AuInTe4 (gold indium telluride) in C2/m, #12, biaxially strained by +1.5% in the (001) plane by hybrid DFT (HSE06) -> computed band gap 0.00 eV
In3BP3As in Amm2, #38 by hybrid DFT (HSE06) -> computed band gap 0.74 eV
ordered W1.5Mo0.5Co in Fmm2, #42 by hybrid DFT (HSE06) -> computed band gap 0.00 eV
Bi2ScInO (bismuth scandium indium oxide) in P4/mmm, #123 by DFT (PBEsol) -> computed band gap 0.00 eV
RbTlSn2Cl6 (rubidium thallium tin chloride) in R3, #146 by DD-RSH-CAM+SOC -> computed band gap 3.72 eV
LuLiSTe in R-3m, #166 by hybrid DFT (HSE06) -> computed band gap 2.74 eV
Cs2NaRhI4Br2 in C2/m, #12 by MGGAC -> computed band gap 1.98 eV
Y2C (yttrium carbide) in P63/mmc, #194 by hybrid DFT (HSE06) -> computed band gap 0.00 eV; vs lab value: Y2C (R-3m): band gap 0 eV (metallic, no gap)
Sc3Sn in P63/mmc by HSEsol -> computed band gap 0.00 eV
GaAl4N2As3 in I-4m2, #119 by LAK -> computed band gap 0.00 eV
B2PN in Amm2, #38 by GW (G0W0@HSE06) -> computed band gap 1.39 eV
Zr3CN2 in Cm by DFT (r2SCAN) -> computed band gap 0.00 eV
c-Zr3N4, biaxially strained by -0.5% in the (110) plane by hybrid DFT (HSE06) -> computed band gap 1.54 eV; vs lab value: unstrained Zr3N4 (cubic Th3P4 type, I-43d): band gap 1.6 eV (direct; spectroscopy combined with theory, soft X-ray spectroscopy)
PbZn4SSe4 in R3m, #160 by GW (G0W0@PBE) -> computed band gap 0.97 eV
K3TlBr4 in Pm-3m by DFT (PBEsol) -> computed band gap 2.78 eV
TaAuAl in P-62m by hybrid DFT (HSE06) -> computed band gap 0.00 eV
chalcopyrite CuGaS2 in I-42d, #122, uniaxially strained by -1% along [110] by HISS+SOC -> computed band gap 2.89 eV; vs lab value: unstrained CuGaS2 (chalcopyrite, I-42d): band gap 2.53 eV (298 K, direct)
Mg2HfO4 in Fd-3m by hybrid DFT (HSE06) -> computed band gap 6.08 eV
Y-Pt-Al-Ga compound Y6Pt3Al2Ga in C2, #5 by HSE03 -> computed band gap 0.00 eV
AlBP2 in P-4m2, -1% biaxial strain in the (001) plane by MS2 -> computed band gap 0.94 eV
Zr4SiC2Sb in P-6m2, #187 by hybrid DFT (HSE06) -> computed band gap 0.00 eV
FeSi-type RuSi by DFT (PBEsol) -> computed band gap 0.22 eV; vs lab value: band gap 0.26 eV (electrical transport)
Mg-Li-Ni compound Mg2LiNi in P4/mmm, #123, cell parameters taken from Mg2PdNi by HISS -> computed band gap 0.00 eV
BiSeBr in P63mc, #186, biaxially strained by +1.5% in the (0001) plane by r²SCAN+D3(BJ)+SOC -> computed band gap 0.73 eV; vs lab value: unstrained BiSeBr (Pnma): optical gap 1.54 eV (light polarised E perpendicular to c)
GaAlAsSb in P3m1, #156 by hybrid DFT (HSE06) -> computed band gap 0.90 eV
InAl3Sb4 in Pmm2, +0.8% uniaxial strain along [100] by hybrid DFT (HSE06) -> computed band gap 1.42 eV
AgAlO2 in P63/mmc by hybrid DFT (HSE06) -> computed band gap 2.87 eV; vs lab value: AgAlO2 (Pna21): band gap 2.95 eV (powder)
Ag-Al compound Ag4Al in Immm, #71 by BEEF-vdW -> computed band gap 0.00 eV
BeCdZn2Se4 (beryllium cadmium zinc selenide) in R3m, #160, cell parameters taken from BeCdZn2S4 by DFT (r2SCAN) -> computed band gap 2.01 eV
MgTeSe4 in P2/c, #13 by DFT (PBEsol) -> computed band gap 0.00 eV
NaY2AgSe4 (sodium yttrium silver selenide) in P2/m, #10, P = 1 GPa by DD-r²SCANH -> computed band gap 2.81 eV
Ba2Mg4Se5S in C2, #5 by evGW@r²SCAN -> computed band gap 3.26 eV